InHg2Se3I [C2/m] was studied in r2SCAN+rVV10, where its density equals 7.27 g/cm³, its energy above competing phases equals 87 meV/atom and its cohesive energy equals 2.32 eV/atom.
1T-SnSe2 [P-3m1] was studied in r2SCAN's bands fitted to HSE06's (with spin-orbit coupling), where its band gap of the bands used, in HSE06 with spin-orbit coupling equals 1.07 eV.
PbI2 [Pmmn] was studied in r2SCAN+rVV10, where its volume equals 43 Å³/atom. Experimentally, PbI2 (R-3m) has a volume of 41.84 Å³/atom (diffraction).
lakargiite (ZrCaO3) was studied in DFT (r2SCAN), where its formation energy equals -3.6 eV/atom. As measured, it has a formation enthalpy of -1767 kJ/mol, or -3.662 eV/atom (298 K, Kubaschewski's thermochemical tables).
Within DFT (r2SCAN), SnCaAs [Pnma] is found to have a volume of 26 Å³/atom.
Within DFT (r2SCAN), PbCaO3 [C2/m] is found to have a net magnetic moment of 0.0 μB/atom.
Within r2SCAN+rVV10, InScCl6 [R3] is found to have a volume of 26 Å³/atom.
TaCsO2F2 [P4/mmm] was studied in hybrid DFT (HSE06), where its electronic permittivity equals 3.19, its lowest optical vibration at Γ equals -99 cm⁻¹ and its highest vibration at Γ, with the longitudinal shift equals 801 cm⁻¹.
Within DFT (r2SCAN), Li2AgSn2 [I41/amd] is found to have a formation energy of -0.3 eV/atom.
SrSbSe2Br [P212121] was studied in r2SCAN+rVV10, where its volume equals 30 Å³/atom.
Within DFT (r2SCAN), BaSb2Te2S2 [P-1] is found to have a theoretical band gap of 0.3 eV.
Mg8PdHg [P4/mmm] was studied in DFT (r2SCAN), where its share of sunlight that a flat surface absorbs equals 15 %, its plasmonic quality −ε1/ε2 at 800 nm equals 1.56, its reflectance at 800 nm equals 85 % and its transmittance of daylight through a film 10 nm thick equals 22 %.
Within DFT (LDA), ZnC2 [P-3m1] is found to have a theoretical band gap of 0.0 eV.
Within DFT (r2SCAN), SnNb4B2S [P-6m2] is found to have a rise of pressure for each kelvin at fixed volume and 300 K by r2SCAN of 3.43 MPa/K.
Within r2SCAN+rVV10, PtK2H5 [P4/mmm] is found to have a highest plasma frequency of 5.75 eV and a ratio of the highest to the middle plasma frequency of 4.0.
C15 ScIr2 [Fd-3m] was studied in DFT (r2SCAN), where its net magnetic moment equals 0.0 μB/atom.
Sn3Cd3Lu2 [Fmmm] was studied in DFT (LDA), where its density equals 9.93 g/cm³ and its states at Fermi level equals 0.43 per eV per atom.
BeTa2Se2 [P-3m1] was studied in DFT (r2SCAN), where its spin polarisation of the current, negative for the minority spin equals 0.0 %, its lowest plasma frequency of any direction equals 1.06 eV, its highest plasma frequency of any direction equals 3.25 eV, its resistivity times mean free path equals 31.7 10⁻¹⁶ Ω m², its resistivity times mean free path, along the best axis equals 22.2 10⁻¹⁶ Ω m² and its resistivity times mean free path, along the worst axis equals 218.5 10⁻¹⁶ Ω m².
BiDyRa2O6 [Fm-3m] was studied in DFT (r2SCAN) (remark: 4f levels left out), where its theoretical least direct gap equals 2.49 eV.
YTlS2 [R-3m] was studied in DFT (r2SCAN), where its volume equals 26 Å³/atom.
CoTi2S4 [Fd-3m] was studied in PBEsol, at 300 K with vibrations, where its volume at 300 K with vibrations by PBEsol equals 16.76 Å³ per atom.
Tl2WO6Te [R3m] was studied in r2SCAN, static, by perturbation theory, where its powder-averaged static d equals 7.56 pm/V and its largest static d for like polarisations equals 9.84 pm/V.
Within anisotropic Eliashberg theory in PBEsol, Tc4AcSi2 [Cmmm] is found to have a superconducting temperature by anisotropic Eliashberg theory of 4.9 K.
SnGaSr2 [Amm2] was studied in r2SCAN+rVV10, where its spin polarisation of the current, negative for the minority spin equals 0.0 %, its root-mean-square Fermi velocity equals 4.29 10⁵ m/s, its lowest plasma frequency of any direction equals 0.95 eV, its resistivity times mean free path equals 45.7 10⁻¹⁶ Ω m², its resistivity times mean free path, along the best axis equals 19.7 10⁻¹⁶ Ω m² and its resistivity times mean free path, along the worst axis equals 215.7 10⁻¹⁶ Ω m².